Simulation summary

Formula & Space group & experiment & Method & E$_{f}$ [eV per atom] \\
\hline
Gd$_{2}$IrPb & No. 123 & - & DFT-r2SCAN & -0.70 \\
CsNaP$_{3}$ & No. 69 & - & r2SCAN+rVV10 & -0.49 \\
TlReCl$_{6}$ & No. 15 & - & r2SCAN+rVV10 & -1.00 \\
Ca2YMoO6 & P21/c & - & r2SCAN+U & -3.08 \\
YMo$_{2}$B$_{6}$ & No. 71 & - & DFT-r2SCAN & -0.52 \\
CrIr4 & I4/m & - & DFT-r2SCAN & -0.15 \\
Zr$_{11}$Ni$_{4}$Zn$_{9}$ & No. 65 & - & DFT-r2SCAN & -0.37 \\
Ni$_{2}$Pd$_{3}$ & No. 15 & - & DFT-r2SCAN & 0.03 \\
MnFe$_{3}$ & No. 25 & - & DFT-r2SCAN & 0.16 \\
In2SeS2 & P-3m1 & - & r2SCAN+rVV10 & -0.70 \\
BaCuAgAs2 & I-4m2 & - & DFT-r2SCAN & -0.55 \\
BaGa$_{2}$Sb$_{2}$ & No. 166 & - & r2SCAN+rVV10 & -0.60 \\
Ba$_{2}$PdRuO$_{6}$ & No. 87 & - & DFT-r2SCAN & -1.80 \\
Y$_{6}$Au$_{2}$Al & No. 71 & - & DFT-r2SCAN & -0.52 \\
TaNb$_{3}$W$_{4}$ & No. 47 & - & DFT-r2SCAN & -0.05 \\
RbTlFeBr$_{4}$ & No. 4 & - & r2SCAN+U+rVV10 & -1.19 \\
SrCa$_{2}$(TeO$_{3}$)$_{3}$ & No. 4 & - & DFT-r2SCAN & -2.12 \\
C22H12F8N6NiO2 & P-1 & - & r2SCAN+rVV10 & -0.41 \\
Pa$_{2}$Br$_{5}$ & No. 11 & - & r2SCAN+rVV10 & -1.49 \\
MgAu$_{6}$Ga & No. 123 & - & DFT-r2SCAN & -0.20 \\
SrRh$_{4}$B$_{4}$ & No. 86 & - & DFT-r2SCAN & -0.55 \\
RbTlMnSe2 & C2/m & - & r2SCAN+rVV10 & -0.95 \\
NaCrGeSe$_{3}$ & No. 11 & - & r2SCAN+rVV10 & -0.80 \\
C$_{3}$H$_{13}$Cl$_{2}$N$_{3}$OPt & No. 2 & - & r2SCAN+rVV10 & -0.45 \\
Ni$_{2}$VS$_{3}$ & No. 11 & - & r2SCAN+rVV10 & -0.69 \\
NaLiY$_{2}$Cl$_{8}$ & No. 65 & - & r2SCAN+rVV10 & -2.49 \\
Rb$_{2}$CdZnP$_{2}$ & No. 187 & - & r2SCAN+rVV10 & -0.47 \\
MgTi$_{5}$Zn$_{6}$ & No. 71 & - & DFT-r2SCAN & -0.21 \\
Cs2PbI3Cl & Immm & - & r2SCAN+rVV10 & -1.49 \\
CsRb$_{14}$Tl$_{27}$ & No. 189 & - & DFT-r2SCAN & -0.17 \\
Ca$_{2}$Cu$_{3}$ZnGe$_{4}$ & No. 115 & - & DFT-r2SCAN & -0.39 \\
Mg2Cu & Fddd & formation enthalpy -26.4 kJ/mol (powder, solution calorimetry in liquid tin) & DFT-r2SCAN & -0.10 \\